DFT results

Experimentally, V2O3 (R-3c) at ambient pressure has a volume of 9.91 Å³/atom (diffraction). According to LDA, corundum V2O3 (R-3c) (at 15 GPa) has a volume of 9 Å³ per atom.
At the PBEsol level, B7N6P (I-4m2, #119) shows a lattice constant a of 2.636 Å, a lattice constant c of 26.41 Å, a density of 3.450 g/cm³, a mean distance to the nearest neighbour of 1.605 Å, a shortest distance from B to its first shell of neighbours of 1.581 Å and a longest distance from B to its first shell of neighbours of 1.589 Å.